Simulation summary

crystal & space group & system & theory & volume [Å³/atom] & expt. \\
\hline
In$_{2}$MgN$_{2}$ & R$\bar{3}$m & - & r2SCAN meta-GGA & 14.5 & - \\
HgC$_{4}$N$_{2}$H$_{14}$Cl$_{4}$ & P2$_{1}$/c & - & r2SCAN+D4 & 10.9 & volume 10.93 Å³/atom (293 K, diffraction) \\
Hg2SiTe4 & I-4 & - & r2SCAN+rVV10 & 32.1 & - \\
BiCa$_{2}$Na$_{3}$O$_{6}$ & Fddd & - & r2SCAN meta-GGA & 13.3 & volume 13.41 Å³/atom (294 K, diffraction) \\
triclinic Er2CuGe4O12 & P-1, No. 2 & - & r2SCAN meta-GGA & 13.0 & volume 13.07 Å³/atom (diffraction) \\
PdTa$_{18}$Ge$_{11}$ & C2 & - & r2SCAN meta-GGA & 16.5 & - \\
Ba3BP3O12 & Ibca & - & r2SCAN meta-GGA & 14.9 & volume 14.84 Å³/atom (diffraction) \\
InPb$_{2}$I$_{5}$ & I4/mcm & - & r2SCAN+rVV10 & 37.0 & - \\
BaSr2MgSi2O8 & P-3m1 & - & r2SCAN meta-GGA & 13.1 & - \\
Cu$_{4}$ScP$_{2}$ & P4$_{2}$/mnm & - & r2SCAN meta-GGA & 13.2 & - \\
VBiPr$_{2}$O$_{8}$ & I$\bar{4}$m2 & - & r2SCAN meta-GGA & 16.1 & - \\
GaCdPS & R3m & - & r2SCAN meta-GGA & 23.6 & - \\
CuSc$_{2}$Si$_{2}$ & C2/m & - & r2SCAN meta-GGA & 16.5 & - \\
WMgSrBaO$_{6}$ & F$\bar{4}$3m & - & DFT (PBEsol) & 12.7 & - \\
ordered CdTe$_{0.5}$Se$_{0.5}$ & P$\bar{4}$m2 & - & r2SCAN+rVV10 & 31.4 & - \\
LaGeBO5 & P31 & - & r2SCAN meta-GGA & 12.2 & volume 12.23 Å³/atom (diffraction) \\
TiLuSi & P4/nmm & - & r2SCAN meta-GGA & 19.4 & - \\
InSe & Pnnm & - & r2SCAN meta-GGA & 27.7 & - \\
Ti$_{6}$NiN$_{4}$ & Cmcm & - & r2SCAN meta-GGA & 10.9 & - \\
Nd$_{4}$TlTe$_{3}$ & I4/mmm & - & r2SCAN+rVV10 & 31.9 & - \\
NeV$_{8}$C$_{6}$ & Immm & spin-paired calculation & r2SCAN meta-GGA & 10.0 & - \\
tetragonal Tb5SnTe4 & I4/m, No. 87 & - & DFT (PBEsol) & 28.5 & - \\
CaLaAlO4 & I4mm & - & HSEsol & 11.8 & - \\
V$_{2}$NaO$_{4}$ & Pmmn & - & r2SCAN+U & 11.9 & V2NaO4 (C2/c): volume 11.58 Å³/atom (293 K, diffraction) \\
CoNbB$_{3}$ & Cmcm & spin-paired calculation & r2SCAN meta-GGA & 8.7 & - \\
Bi$_{3}$SnGaZn & Imm2 & - & r2SCAN+rVV10 & 33.3 & - \\
Al$_{17}$O$_{21}$N$_{3}$ & P1 & - & r2SCAN meta-GGA & 9.2 & - \\
SnHf$_{2}$C MAX phase & P6$_{3}$/mmc & - & r2SCAN meta-GGA & 17.3 & - \\
Ta$_{4}$Ti$_{3}$Ra$_{2}$O$_{18}$ & P2$_{1}$/c & - & r2SCAN meta-GGA & 13.0 & - \\
MgNaBO$_{3}$ & C2/c & - & HSE06 hybrid DFT & 10.0 & volume 10.02 Å³/atom (295 K, diffraction) \\
Mo$_{7}$HfBa$_{24}$O$_{48}$ & P1 & - & r2SCAN meta-GGA & 16.3 & - \\
Mn$_{5}$Ba$_{6}$O$_{16}$ & Cmce & - & r2SCAN+rVV10 & 13.7 & volume 13.88 Å³/atom (diffraction) \\